First-principles data

ZnInPS [R3m], lattice parameters set to ZnGaPS values
functional: DFT (PBEsol)
remark: without LO-TO splitting
highest optical phonon frequency at Γ: 404 cm^-1

Sc2AlGaN4 [C2/m]
functional: DD-RSH-CAM
calculated bandgap energy: 2.67 eV

Hg2SSe [R3m]
functional: DFT (PBEsol)
mean atomic volume: 27.1 A^3/atom

TlGa3O4Cl4 [Fmm2]
functional: HSE06+D3(BJ)
me*: 0.36 mₑ

Ba2Ga3Al [Cm]
functional: DFT (PBEsol)
formation energy from the elements: -0.45 eV atom⁻¹

Al2GaB2P5 [Cm], [010] axis strained by +4.5%, remaining dimensions unchanged
functional: PET-OMAD-S (machine-learned potential)
lowest ω_opt(Γ) (< 0 if imaginary): 103.8 cm^-1

calcium thioaluminate [Cccm]
functional: DFT (PBEsol)
average high-frequency dielectric constant: 5.226
n∞ (orientational average): 2.286

MnAgZnIn [P4mm], -1.5% uniaxial strain along [110]
functional: PET-OMat-S (machine-learned potential)
remark: doubtful: it relaxed to a cell whose proportions differ from the given one's by over 8%
lowest ω_opt(Γ) (< 0 if imaginary): 64.49 cm^-1

Mg4S2SeTe [P4mm]
functional: DD-RSH-CAM
calculated minimum direct band gap: 2.928 eV

Li2SrPbP2 [P-3m1]
functional: TASK
absorption edge at α = 10 μm⁻¹: 2.132 eV
optical reflectance for 589 nm light: 41.51 %
optical constant n at 589 nm: 4.587
extinction coefficient at 589 nm: 0.394
optical constant n at 193 nm: 1.322
extinction coefficient at 193 nm: 1.452

Hf4InSnN2 [P-6m2]
functional: hybrid DFT (HSE06)
near-Fermi-level density of states (DOS, window half-width ≈ 0.2 eV): 0.332 states/eV per atom

hexagonal gallium phosphide, 1 GPa
functional: PBEsol+D4
calculated bandgap energy: 1.35 eV
expt.: GaP (P63mc): band gap = 2.19 eV (nanostructure, film, 10 K, photoluminescence excitation)